Crystal; Symmetry; Case; Theory; Remark; Result; observed
Sc5Ag4In; P4/mmm; +0.75% biaxial strain in the (001) plane; DFT (PBEsol); -; "D(E) averaged from about 0.2 eV below to about 0.2 eV above E_F 0.864 states/eV per atom; elastic strain energy 0.599 meV/atom; mean biaxial stress (tension positive) 0.719 GPa"; -
tetragonal Ba2MnWO6; I4/mmm; -; DFT (PBEsol); not the ground state; formation energy -2.56 eV/atom; -
monoclinic CuAgSiSSe2; P2_1; -; SG4; -; "photon energy at which the absorption coefficient reaches 10 μm⁻¹ 1.811 eV; spectral reflectance at 589 nm 34.10 %; index of refraction at 589 nm 3.477; extinction coefficient at 589 nm 1.030; index of refraction at 193 nm 2.164; extinction coefficient at 193 nm 1.720"; -
triclinic HfPtS4; P1; -; DFT (LDA); -; theoretical bandgap 0.81 eV; -
Sn3SeTe2; C2/c; -1.6% biaxial strain in the (001) plane; DFT (PBEsol); -; atomic volume 29.0 Å^3/atom; -
TaNiGa; P-62m; -; DFT (r2SCAN); -; "density 12.18 g/cm3; mean NN distance 2.466 Å; lattice parameter a 6.294 Å; length of lattice vector c 3.690 Å; shortest interatomic distance involving Ni 2.388 Å"; -
Ru6PtNi2; P-3m1; -; DFT (r2SCAN); doubtful: it includes the strain energy of another functional's geometry; formation energy 0.14 eV/atom; -
Rb2Sn2AsBi; P3m1; on the lattice of Rb2Sn2SbBi; DFT (r2SCAN); -; "G_VRH 11.54 GPa; Hill-averaged Young's modulus 28.24 GPa; stiffness matrix element C11 34.48 GPa; stiffness matrix element C12 10.32 GPa; stiffness matrix element C13 9.12 GPa"; -
4Ha-TaSe2; -; +1.5% biaxial strain in the (0001) plane; rev-vdW-DF2; -; atomic volume 22.4 Å^3/atom; unstrained TaSe2 (P63/mmc): volume = 21.58 Å³/atom (diffraction)
tetragonal LaRu2GeSi; I4mm; -; DFT (PBEsol); -; D(E) averaged from about 0.2 eV below to about 0.2 eV above E_F 0.459 states/eV per atom; -
CdHgGe2P3As; P1; -; MS-B86bl; -; theoretical bandgap 0.42 eV; -
rhombohedral Y5N; R-3m; -; DFT (LDA); -; D(E) averaged from about 0.2 eV below to about 0.2 eV above E_F 1.089 states/eV per atom; -
hexagonal Lu3O; P6_3/mcm; +0.8% biaxial strain in the (10-10) plane; DFT (PBEsol); -; atomic volume 21.0 Å^3/atom; -
LaSiTe3; P-31m; -; r2SCAN+D3(BJ); -; formation energy -0.92 eV/atom; -
tetragonal CuGa2Te4; I-42m; started as I-42m; DFT (LDA); -; "D(E) averaged from about 0.2 eV below to about 0.2 eV above E_F 0.449 states/eV per atom; energy relative to the Fmm2 phase -0.44 meV/atom"; -
Sr2CoTaO6; Fm-3m; -; hybrid DFT (HSE06); -; "theoretical minimum vertical band gap 3.756 eV; median optical transition energy 9.004 eV"; -